Computed values

Rh3ZnGa2 [P4/mmm], spin-orbit: if heavy by r2SCAN => ρph(300 K) along the best-conducting direction (r2SCAN, SOC-corrected where applicable) 3.97 micro-ohm cm, r2SCAN electrical resistivity anisotropy ratio (max/min, including any SOC correction) 1.10, phonon-limited resistivity at 77 K from the Ziman formula (r2SCAN, including any spin-orbit correction) 0.63 micro-ohm cm, r2SCAN phonon-limited temperature coefficient of resistivity α at room temperature with any correction for spin-orbit coupling 0.362 % per K, Drude relaxation time at room temperature (r2SCAN, with any spin-orbit correction) 47.5 fs, Drude plasma energy at the r2SCAN level, with any correction for the spin-orbit interaction 5.02 eV
fluorite-type CuAl2, spin-orbit: if heavy by r2SCAN => ρph(300 K) along the best-conducting direction (r2SCAN, SOC-corrected where applicable) 4.02 micro-ohm cm, r2SCAN electrical resistivity anisotropy ratio (max/min, including any SOC correction) 1.00, phonon-limited resistivity at 77 K from the Ziman formula (r2SCAN, including any spin-orbit correction) 0.36 micro-ohm cm, r2SCAN phonon-limited temperature coefficient of resistivity α at room temperature with any correction for spin-orbit coupling 0.405 % per K, Drude relaxation time at room temperature (r2SCAN, with any spin-orbit correction) 18.2 fs, Drude plasma energy at the r2SCAN level, with any correction for the spin-orbit interaction 8.17 eV
hexagonal BaPdCu [P-6m2, #187], spin-orbit: if heavy by r2SCAN => ρph(300 K) along the best-conducting direction (r2SCAN, SOC-corrected where applicable) 9.26 micro-ohm cm, r2SCAN electrical resistivity anisotropy ratio (max/min, including any SOC correction) 2.92, phonon-limited resistivity at 77 K from the Ziman formula (r2SCAN, including any spin-orbit correction) 2.40 micro-ohm cm, r2SCAN phonon-limited temperature coefficient of resistivity α at room temperature with any correction for spin-orbit coupling 0.346 % per K, Drude relaxation time at room temperature (r2SCAN, with any spin-orbit correction) 24.1 fs, Drude plasma energy at the r2SCAN level, with any correction for the spin-orbit interaction 4.14 eV
rhombohedral Ca2N [R-3m, #166], spin-orbit: if heavy by r2SCAN => ρph(300 K) along the best-conducting direction (r2SCAN, SOC-corrected where applicable) 6.65 micro-ohm cm, r2SCAN electrical resistivity anisotropy ratio (max/min, including any SOC correction) 21.10, phonon-limited resistivity at 77 K from the Ziman formula (r2SCAN, including any spin-orbit correction) 0.86 micro-ohm cm, r2SCAN phonon-limited temperature coefficient of resistivity α at room temperature with any correction for spin-orbit coupling 0.411 % per K, Drude transport lifetime τtr at room temperature 63.1 fs, intraband plasma energy at the r2SCAN level 2.82 eV [experimental value: plasma energy = 2.78 eV (Drude-Lorentz fit to reflectivity)]
tetragonal Sc4SiSe3 [I4/mmm, #139], spin-orbit: if heavy by r2SCAN => ρph(300 K) along the best-conducting direction (r2SCAN, SOC-corrected where applicable) 19.18 micro-ohm cm, r2SCAN electrical resistivity anisotropy ratio (max/min, including any SOC correction) 1.87, phonon-limited resistivity at 77 K from the Ziman formula (r2SCAN, including any spin-orbit correction) 2.76 micro-ohm cm, r2SCAN phonon-limited temperature coefficient of resistivity α at room temperature with any correction for spin-orbit coupling 0.378 % per K, Drude relaxation time at room temperature (r2SCAN, with any spin-orbit correction) 12.6 fs, Drude plasma energy at the r2SCAN level, with any correction for the spin-orbit interaction 4.13 eV
gamma-MoC, spin-orbit: if heavy by r2SCAN => ρph(300 K) along the best-conducting direction (r2SCAN, SOC-corrected where applicable) 7.78 micro-ohm cm, r2SCAN electrical resistivity anisotropy ratio (max/min, including any SOC correction) 1.30, phonon-limited resistivity at 77 K from the Ziman formula (r2SCAN, including any spin-orbit correction) 0.33 micro-ohm cm, r2SCAN phonon-limited temperature coefficient of resistivity α at room temperature with any correction for spin-orbit coupling 0.543 % per K, Drude relaxation time at room temperature (r2SCAN, with any spin-orbit correction) 33.4 fs, Drude plasma energy at the r2SCAN level, with any correction for the spin-orbit interaction 4.17 eV
monoclinic Zr5Al2SiN [C2/m, #12], spin-orbit: if heavy by r2SCAN => ρph(300 K) along the best-conducting direction (r2SCAN, SOC-corrected where applicable) 95.66 micro-ohm cm, r2SCAN electrical resistivity anisotropy ratio (max/min, including any SOC correction) 2.29, phonon-limited resistivity at 77 K from the Ziman formula (r2SCAN, including any spin-orbit correction) 25.84 micro-ohm cm, r2SCAN phonon-limited temperature coefficient of resistivity α at room temperature with any correction for spin-orbit coupling 0.362 % per K, Drude relaxation time at room temperature (r2SCAN, with any spin-orbit correction) 6.1 fs, Drude plasma energy at the r2SCAN level, with any correction for the spin-orbit interaction 2.32 eV
tetragonal Na3MgAs [P4/nmm, #129] by r2SCAN => ρph(300 K) along the best-conducting direction (r2SCAN, SOC-corrected where applicable) 10.86 micro-ohm cm
hexagonal Sc2Nb2InC3 [P63/mmc, #194], spin-orbit: if heavy by r2SCAN => ρph(300 K) along the best-conducting direction (r2SCAN, SOC-corrected where applicable) 17.02 micro-ohm cm, r2SCAN electrical resistivity anisotropy ratio (max/min, including any SOC correction) 7.11, phonon-limited resistivity at 77 K from the Ziman formula (r2SCAN, including any spin-orbit correction) 3.37 micro-ohm cm, r2SCAN phonon-limited temperature coefficient of resistivity α at room temperature with any correction for spin-orbit coupling 0.400 % per K, Drude relaxation time at room temperature (r2SCAN, with any spin-orbit correction) 12.2 fs, Drude plasma energy at the r2SCAN level, with any correction for the spin-orbit interaction 4.10 eV
Zr2MoN2 [P4/nmm], spin-orbit: if heavy by r2SCAN => ρph(300 K) along the best-conducting direction (r2SCAN, SOC-corrected where applicable) 10.13 micro-ohm cm, r2SCAN electrical resistivity anisotropy ratio (max/min, including any SOC correction) 10.90, phonon-limited resistivity at 77 K from the Ziman formula (r2SCAN, including any spin-orbit correction) 1.20 micro-ohm cm, r2SCAN phonon-limited temperature coefficient of resistivity α at room temperature with any correction for spin-orbit coupling 0.432 % per K, Drude relaxation time at room temperature (r2SCAN, with any spin-orbit correction) 11.9 fs, Drude plasma energy at the r2SCAN level, with any correction for the spin-orbit interaction 5.32 eV
Sc6C2O2N [C2/m], spin-orbit: if heavy by r2SCAN => ρph(300 K) along the best-conducting direction (r2SCAN, SOC-corrected where applicable) 13.57 micro-ohm cm, r2SCAN electrical resistivity anisotropy ratio (max/min, including any SOC correction) 2.57, phonon-limited resistivity at 77 K from the Ziman formula (r2SCAN, including any spin-orbit correction) 0.74 micro-ohm cm, r2SCAN phonon-limited temperature coefficient of resistivity α at room temperature with any correction for spin-orbit coupling 0.500 % per K, Drude relaxation time at room temperature (r2SCAN, with any spin-orbit correction) 29.4 fs, intraband plasma energy at the r2SCAN level 2.88 eV
trigonal Y3C2 [P-3m1, #164], spin-orbit: if heavy by r2SCAN => ρph(300 K) along the best-conducting direction (r2SCAN, SOC-corrected where applicable) 29.18 micro-ohm cm, r2SCAN electrical resistivity anisotropy ratio (max/min, including any SOC correction) 10.15, phonon-limited resistivity at 77 K from the Ziman formula (r2SCAN, including any spin-orbit correction) 4.68 micro-ohm cm, r2SCAN phonon-limited temperature coefficient of resistivity α at room temperature with any correction for spin-orbit coupling 0.408 % per K, Drude relaxation time at room temperature (r2SCAN, with any spin-orbit correction) 28.4 fs, intraband plasma energy at the r2SCAN level 2.03 eV
hexagonal Ti2GaB2 [P-6m2, #187], spin-orbit: if heavy by r2SCAN => ρph(300 K) along the best-conducting direction (r2SCAN, SOC-corrected where applicable) 13.80 micro-ohm cm, r2SCAN electrical resistivity anisotropy ratio (max/min, including any SOC correction) 3.22, phonon-limited resistivity at 77 K from the Ziman formula (r2SCAN, including any spin-orbit correction) 1.85 micro-ohm cm, r2SCAN phonon-limited temperature coefficient of resistivity α at room temperature with any correction for spin-orbit coupling 0.412 % per K, Drude relaxation time at room temperature (r2SCAN, with any spin-orbit correction) 17.7 fs, Drude plasma energy at the r2SCAN level, with any correction for the spin-orbit interaction 3.92 eV
Mg2Cu3Al [R-3m], spin-orbit: if heavy by r2SCAN => ρph(300 K) along the best-conducting direction (r2SCAN, SOC-corrected where applicable) 4.85 micro-ohm cm, r2SCAN electrical resistivity anisotropy ratio (max/min, including any SOC correction) 1.31, phonon-limited resistivity at 77 K from the Ziman formula (r2SCAN, including any spin-orbit correction) 0.75 micro-ohm cm, r2SCAN phonon-limited temperature coefficient of resistivity α at room temperature with any correction for spin-orbit coupling 0.378 % per K, Drude relaxation time at room temperature (r2SCAN, with any spin-orbit correction) 21.7 fs, Drude plasma energy at the r2SCAN level, with any correction for the spin-orbit interaction 6.25 eV
rhombohedral ScTi2B2N2 [R-3m, #166], spin-orbit: if heavy by r2SCAN => ρph(300 K) along the best-conducting direction (r2SCAN, SOC-corrected where applicable) 15.65 micro-ohm cm, r2SCAN electrical resistivity anisotropy ratio (max/min, including any SOC correction) 5.37, resistivity due to phonon scattering at 77 K, calculated with Ziman's formula 0.92 micro-ohm cm, r2SCAN phonon-limited temperature coefficient of resistivity α at room temperature with any correction for spin-orbit coupling 0.500 % per K, Drude relaxation time at room temperature (r2SCAN, with any spin-orbit correction) 16.0 fs, Drude plasma energy at the r2SCAN level, with any correction for the spin-orbit interaction 3.77 eV
hexagonal Ti2Ge [P-62m, #189], spin-orbit: if heavy by r2SCAN => ρph(300 K) along the best-conducting direction (r2SCAN, SOC-corrected where applicable) 16.21 micro-ohm cm, r2SCAN electrical resistivity anisotropy ratio (max/min, including any SOC correction) 5.67, phonon-limited resistivity at 77 K from the Ziman formula (r2SCAN, including any spin-orbit correction) 3.72 micro-ohm cm, r2SCAN phonon-limited temperature coefficient of resistivity α at room temperature with any correction for spin-orbit coupling 0.391 % per K, Drude relaxation time at room temperature (r2SCAN, with any spin-orbit correction) 19.3 fs, Drude plasma energy at the r2SCAN level, with any correction for the spin-orbit interaction 2.66 eV
YSc2Al9 [Cmmm] by r2SCAN => ρph(300 K) along the best-conducting direction (r2SCAN, SOC-corrected where applicable) 7.04 micro-ohm cm
orthorhombic Ti2O [Pbcn, #60], spin-orbit: if heavy by r2SCAN => ρph(300 K) along the best-conducting direction (r2SCAN, SOC-corrected where applicable) 31.83 micro-ohm cm, r2SCAN electrical resistivity anisotropy ratio (max/min, including any SOC correction) 1.78, resistivity due to phonon scattering at 77 K, calculated with Ziman's formula 3.10 micro-ohm cm, r2SCAN phonon-limited temperature coefficient of resistivity α at room temperature with any correction for spin-orbit coupling 0.422 % per K, Drude relaxation time at room temperature (r2SCAN, with any spin-orbit correction) 20.7 fs, Drude plasma energy at the r2SCAN level, with any correction for the spin-orbit interaction 2.39 eV
orthorhombic SrMg5Pd [Cmcm, #63], spin-orbit: if heavy by r2SCAN => ρph(300 K) along the best-conducting direction (r2SCAN, SOC-corrected where applicable) 9.07 micro-ohm cm, r2SCAN electrical resistivity anisotropy ratio (max/min, including any SOC correction) 2.37, phonon-limited resistivity at 77 K from the Ziman formula (r2SCAN, including any spin-orbit correction) 2.17 micro-ohm cm, r2SCAN phonon-limited temperature coefficient of resistivity α at room temperature with any correction for spin-orbit coupling 0.363 % per K, Drude transport lifetime τtr at room temperature 17.6 fs, intraband plasma energy at the r2SCAN level 4.48 eV
hexagonal BaCuAg [P-6m2, #187], spin-orbit: if heavy by r2SCAN => ρph(300 K) along the best-conducting direction (r2SCAN, SOC-corrected where applicable) 12.84 micro-ohm cm, r2SCAN electrical resistivity anisotropy ratio (max/min, including any SOC correction) 1.68, phonon-limited resistivity at 77 K from the Ziman formula (r2SCAN, including any spin-orbit correction) 3.17 micro-ohm cm, r2SCAN phonon-limited temperature coefficient of resistivity α at room temperature with any correction for spin-orbit coupling 0.343 % per K, Drude relaxation time at room temperature (r2SCAN, with any spin-orbit correction) 19.6 fs, Drude plasma energy at the r2SCAN level, with any correction for the spin-orbit interaction 4.10 eV
hexagonal Na3Be3GeAs2 [P-62m, #189], spin-orbit: if heavy by r2SCAN => ρph(300 K) along the best-conducting direction (r2SCAN, SOC-corrected where applicable) 45.89 micro-ohm cm, r2SCAN electrical resistivity anisotropy ratio (max/min, including any SOC correction) 1.36, phonon-limited resistivity at 77 K from the Ziman formula (r2SCAN, including any spin-orbit correction) 8.14 micro-ohm cm, temperature coefficient of the phonon-limited resistivity at room temperature 0.417 % per K, Drude relaxation time at room temperature (r2SCAN, with any spin-orbit correction) 8.5 fs, Drude plasma energy at the r2SCAN level, with any correction for the spin-orbit interaction 3.22 eV
trigonal Li5Al4 [P-3m1, #164], spin-orbit: if heavy by r2SCAN => ρph(300 K) along the best-conducting direction (r2SCAN, SOC-corrected where applicable) 9.12 micro-ohm cm, r2SCAN electrical resistivity anisotropy ratio (max/min, including any SOC correction) 1.15, resistivity due to phonon scattering at 77 K, calculated with Ziman's formula 0.89 micro-ohm cm, r2SCAN phonon-limited temperature coefficient of resistivity α at room temperature with any correction for spin-orbit coupling 0.411 % per K, Drude relaxation time at room temperature (r2SCAN, with any spin-orbit correction) 23.4 fs, Drude plasma energy at the r2SCAN level, with any correction for the spin-orbit interaction 4.58 eV
Cu3Ga [Pm-3m], spin-orbit: if heavy by r2SCAN => ρph(300 K) along the best-conducting direction (r2SCAN, SOC-corrected where applicable) 4.43 micro-ohm cm, r2SCAN electrical resistivity anisotropy ratio (max/min, including any SOC correction) 1.00, phonon-limited resistivity at 77 K from the Ziman formula (r2SCAN, including any spin-orbit correction) 0.75 micro-ohm cm, r2SCAN phonon-limited temperature coefficient of resistivity α at room temperature with any correction for spin-orbit coupling 0.356 % per K, Drude relaxation time at room temperature (r2SCAN, with any spin-orbit correction) 13.8 fs, Drude plasma energy at the r2SCAN level, with any correction for the spin-orbit interaction 8.96 eV
hexagonal Zr3B4Se [P-6m2, #187], spin-orbit: if heavy by r2SCAN => ρph(300 K) along the best-conducting direction (r2SCAN, SOC-corrected where applicable) 10.48 micro-ohm cm, r2SCAN electrical resistivity anisotropy ratio (max/min, including any SOC correction) 1.58, resistivity due to phonon scattering at 77 K, calculated with Ziman's formula 0.85 micro-ohm cm, r2SCAN phonon-limited temperature coefficient of resistivity α at room temperature with any correction for spin-orbit coupling 0.460 % per K, Drude relaxation time at room temperature (r2SCAN, with any spin-orbit correction) 38.5 fs, Drude plasma energy at the r2SCAN level, with any correction for the spin-orbit interaction 3.26 eV